DFT results

Crystal, Space group, System, Theory, Volume [Å³/atom], experimental value
Ti-Cu-Zn compound Ti3CuZn2, P4/mmm, -, DFT-PBEsol, 14.5, -
ε-Cu3Sn, Pmmn, -, MACE-MPA-0 (machine-learned potential), 14.4, volume 14.05 Å³/atom (diffraction)
Zr-Pt-Pd compound Zr6PtPd, Pm-3, -, DFT (r2SCAN), 20.3, -
magnesium cadmium zinc oxide (Mg2CdZnO4), I-42m, biaxially strained by +2.4% in the (001) plane, AM05, 13.1, -